First-principles data

crystal  symmetry  system  functional  remark  result  expt.
Ta₂Se  P4/nmm, #129  Ru at the Ta position (13-fold site), 1 in every 16 substituted  DFT-HSE06  doubtful: it includes the strain energy of another functional's geometry  substitution energy 0.4 eV  -
SnW₃S₇Se  P3m1, #156  neutral missing S atom (site 3 of 7), 36-site supercell  rev-vdW-DF2  doubtful: the cells may differ in a second way, such as a distortion that only some of them made, so their differences needn't come from the stated change  density of states within about 0.4 eV of the Fermi level 0.044 states/eV per atom  -
ZnCdMgSe₃  P6₃mc, #186  neutral Zn antisite on the Cd site, 36-site supercell  DFT-r2SCAN  -  mean outward shift of the defect site's first shell of neighbours -0.160 Å; largest shift of a host atom 0.195 Å  -
SrTiIr  P4/nmm  (100) surface, 6.4 Å film  DFT-PBEsol  -  surface energy 1.3 J/m2  -
Co2B  I4/mcm  -  MS2  -  density of states within about 0.4 eV of the Fermi level 0.569 states/eV per atom; spin polarisation near the Fermi level -38.50 %; largest spin moment on one atom 1.332 μB  ordered moment = 0.764 μB (for Co, saturation magnetization)
ordered GeS₀.₅Se₀.₅  Pmc2₁, #26  -  HSE06@PBE  -  calculated smallest direct gap 1.683 eV  GeS0.5Se0.5 (alloy, Pnma): smallest direct gap = 1.38 eV (polarised absorption and photoreflectance)
CrLiBr₄  P2/m, #10  two-dimensional (2D) nanosheet, thickness of 3 layers  PBEsol+SOC  -  magnetic moment 0.5 μB/atom  -
Sn₂AuCo₃(10-10) surface  P-3m1, #164  film thickness 14.9 Å  MACE-MPA-0 (machine-learned potential)  -  surface energy 1.2 J/m2  -
Ca₄Zn₂N₂BiSb  Pm, #6  -  MACE-MPA-0 (machine-learned potential)  -  transverse speed of sound in a polycrystal 1.978 km/s; elastic Debye temperature 234.3 K  -
AlRu₃Sc₂(100) surface  Cmmm, #65  film thickness 10.8 Å  DFT-r2SCAN  -  density of states within about 0.2 eV of the Fermi level 0.883 states/eV per atom  -
GaGeSb  P-3m1, #164  neutral missing Sb atom, 24-atom cell, μi = μi(pure element)  MS-B86bl  doubtful: it includes the strain energy of another functional's geometry  formation energy 2.1 eV  -
RuTa₂Sc(010) surface  Immm, #71  film thickness 4.5 Å  DFT-HSE06  -  density of states within about 0.2 eV of the Fermi level 0.820 states/eV per atom  -
AuPd₂Te₆  P-31m, #162  neutral missing Te atom, 27-atom cell, μi = μi(pure element)  PET-OMAD-S (machine-learned potential)  -  formation energy 1.3 eV  -
AuRhLa₃  -  (110) slab, ~12 Å thick, indexed on the ordered crystal's axes, outermost La replaced by Lu  DFT-HSE06  -  calculated band gap 0.0 eV  -
Ba₆S₅Te  C2/m, #12  -  DFT-HSE06  -  lattice constant a 7.990 Å; lattice constant b 13.83 Å; lattice constant c 7.979 Å  -
ordered Zr₃Ga₀.₅Al₀.₅  P-6m2, #187  -  optB86b-vdW  -  density of states within about 0.4 eV of the Fermi level 0.922 states/eV per atom  -
Mo₂WTaGe₄Si₄  Imm2, #44  -  r2SCAN+SOC  doubtful: it includes the strain energy of another functional's geometry  energy of mixing from WMoGe2Si2 and TaMoGe2Si2 in the Amm2 structure 3.298 meV/atom  -
cubic perovskite BaNbO3  Pm-3m  -  DFT-PBEsol  doubtful: the k-mesh, or the interpolation on it, may be too coarse  density of states within about 0.4 eV of the Fermi level 0.281 states/eV per atom  -
BiSr₄Te₂Br  I4/mmm, #139  neutral Br antisite on the Bi site, 32-site supercell  DFT-HSE06  -  calculated widest gap near the Fermi level 1.563 eV; calculated gap between filled and empty levels 0.000 eV  -
WV₃(110) surface  Fm-3m, #225  film thickness 6.4 Å  HISS  -  calculated band gap 0.0 eV  -
Fr2RbSb  P63/mmc  -  PET-MAD-S 1.6 (machine-learned potential)  -  elastic constant C44 4.48 GPa; Poisson's ratio (Hill average) 0.321; longitudinal speed of sound in a polycrystal 1.957 km/s; transverse speed of sound in a polycrystal 1.005 km/s; elastic Debye temperature 89.05 K  -
LaLu2AlO6  Pmn21  (110) surface, 9.3 Å film  DFT-HSE06  -  electron affinity 1.4 eV  -
Sn₃GeSi₁₀  Cm, #8  P at the Si position (site 9 of 10), 1 in every 50 substituted  r2SCAN+SOC  doubtful: it includes the strain energy of another functional's geometry  substitution energy 0.5 eV  -
CuNiCo₂(100) surface  I-4m2, #119  film thickness 5.3 Å  DFT-PBEsol  -  density of states within about 0.2 eV of the Fermi level 1.270 states/eV per atom; largest spin moment on one atom 1.888 μB  -